{"compound": "CaMoSe4", "space_group": "I41/a", "method": "PET-OMAD-S (machine-learned potential)", "bulk modulus [GPa]": 38}
{"compound": "Al3GaO4", "space_group": "P1", "method": "PBEsol", "remark": "doubtful", "mean electron mass [electron masses]": 0.61}
{"compound": "AgLaLi2P2", "space_group": "P-3m1", "method": "evGW@r2SCAN", "calculated band gap [eV]": 0.75}
{"compound": "Sr2Sb2O2S3", "space_group": "C2/m", "system": "-1.2% biaxial strain in the (001) plane", "method": "HSE06", "calculated smallest direct gap [eV]": 1.805, "observed": "unstrained Sr2Sb2O2S3 (P21/c): band gap 2.44 eV (powder, diffuse reflectance)"}
{"compound": "GeMoNi", "space_group": "P-6m2", "method": "SevenNet-0 (machine-learned potential)", "volume [Å³ per atom]": 13.9}
{"compound": "Al4N3P", "space_group": "P3m1", "system": "external pressure of 6 GPa", "method": "MACE-MPA-0 (machine-learned potential)", "remark": "without LO-TO splitting", "top optical phonon [cm⁻¹]": 767}
{"compound": "AlAuS2", "space_group": "Ibam", "method": "DD-PBE0", "calculated band gap [eV]": 2.14}
{"compound": "GeSSe5Si2", "space_group": "P3m1", "method": "r2SCAN-L", "mean electron mass [electron masses]": 0.39}
{"compound": "Rb2NaTcO4", "space_group": "I-4", "method": "PBEsol", "remark": "doubtful", "static permittivity": 9.2}
{"compound": "Ca5MgSe6", "space_group": "Cm", "method": "r2SCAN", "energy of formation [eV per atom]": -1.91}
{"compound": "HgS5Sn4", "space_group": "R-3m", "method": "r2SCAN", "remark": "doubtful: differences from other cells or methods may come from unequal k-meshes, smearings or other settings", "lowest optical phonon at the zone centre (negative if imaginary) [cm⁻¹]": -38.08}
{"compound": "Ag3Pt", "space_group": "P4/mmm", "method": "WC", "density of states within about 0.2 eV of the Fermi level [states/eV per atom]": 0.401, "mean Fermi velocity [10⁵ m/s]": 7.860}
{"compound": "AgBaPdSr", "space_group": "F-43m", "method": "PET-OMat-S (machine-learned potential)", "volume [Å³ per atom]": 30.5}
{"compound": "InSbSn", "space_group": "P3m1", "system": "ε_[0001] = -1.5%, uniaxial", "method": "HSEsol+SOC", "calculated band gap [eV]": 0.00}
{"compound": "Be2Cd2S3Se", "space_group": "Amm2", "system": "external pressure of 2.5 GPa", "method": "optB86b-vdW", "volume [Å³ per atom]": 19.4}
{"compound": "AlGeMn", "space_group": "I4mm", "method": "LDA", "volume [Å³ per atom]": 12.2, "observed": "AlGeMn (P4/nmm): volume 15.15 Å³/atom (diffraction)"}
{"compound": "GeSi9Sn2", "space_group": "P3m1", "method": "r2SCAN+rVV10", "energy of formation [eV per atom]": 0.12}
{"compound": "F3Li3O3W", "space_group": "R3", "method": "PBEsol", "static permittivity": 10.8}
{"compound": "BaMgPd2Zn", "space_group": "I-4m2", "method": "PBEsol", "lowest optical phonon at the zone centre (negative if imaginary) [cm⁻¹]": 82.73, "resistivity from phonons at 300 K (in the basal plane) [μΩ cm]": 11.96, "resistivity from phonons at 300 K (along c) [μΩ cm]": 26.27, "electron-phonon coupling constant λ": 0.223, "electrons' mean free path at 300 K [nm]": 14.46}
{"compound": "In5N2As3", "space_group": "Imm2", "method": "rev-vdW-DF2", "remark": "doubtful: it includes the strain energy of another functional's geometry", "energy of formation [eV per atom]": 0.01}
{"compound": "ScAgCuIn", "space_group": "F-43m", "system": "+2% biaxial strain in the (001) plane", "method": "PET-OMat-S (machine-learned potential)", "lowest optical phonon at the zone centre (negative if imaginary) [cm⁻¹]": 96.44}
{"compound": "ZnV2O6", "space_group": "Amm2", "system": "-1% biaxial strain in the (001) plane", "method": "DD-r2SCANH", "calculated smallest direct gap [eV]": 4.443, "observed": "unstrained ZnV2O6 (C2/m): smallest direct gap 2.6 eV (powder, diffuse reflectance)"}
{"compound": "BaO2Zn", "space_group": "P3_121", "system": "ε_[1-100] = -1%, uniaxial", "method": "HSE06", "lattice constant a [Å]": 5.849, "lattice constant c [Å]": 6.748, "density [g/cm³]": 5.809, "mean distance to the nearest neighbour [Å]": 2.105, "shortest distance from Zn to its first shell of neighbours [Å]": 1.926, "longest distance from Zn to its first shell of neighbours [Å]": 2.032, "observed": "unstrained BaO2Zn (P3121): a = 5.886, c = 6.734 Å (diffraction)"}
{"compound": "AlAs3In2", "space_group": "Imm2", "method": "r2SCAN", "lowest optical phonon at the zone centre (negative if imaginary) [cm⁻¹]": 57.33, "mean lattice thermal conductivity at 300 K [W/(m K)]": 18.59, "mean lattice thermal conductivity at 300 K with a single isotope of each element [W/(m K)]": 18.62}
{"compound": "Ta3Tl", "space_group": "P4/mmm", "method": "PBEsol", "remark": "without LO-TO splitting", "top optical phonon [cm⁻¹]": 183}
{"compound": "SrCa2N2", "space_group": "P-3m1", "method": "r2SCAN+SOC", "volume [Å³ per atom]": 18.4}
{"compound": "Al2GaN3", "space_group": "P6_3mc", "system": "biaxially strained by +0.5% in the (0001) plane", "method": "r2SCAN", "remark": "without LO-TO splitting", "top optical phonon [cm⁻¹]": 863}
{"compound": "LiIO3", "space_group": "P63", "system": "+1.6% biaxial strain in the (0001) plane, other dimensions held", "method": "HSE06", "calculated smallest direct gap [eV]": 5.289}
{"compound": "GeSiO4", "space_group": "Cmmm", "method": "HSE06", "calculated band gap [eV]": 5.29}
{"compound": "hcp Cd", "space_group": "P63/mmc", "system": "-0.75% uniaxial strain along [11-20]", "method": "rSCAN", "remark": "doubtful", "mean Fermi velocity [10⁵ m/s]": 12.46}
{"compound": "AgAlCd2Te4", "space_group": "I-42m", "system": "biaxially strained by +3% in the (001) plane", "method": "HSE06", "volume [Å³ per atom]": 33.7}
{"compound": "In2Mg", "space_group": "C2/c", "method": "r2SCAN", "remark": "doubtful", "energy of formation [eV per atom]": -0.07}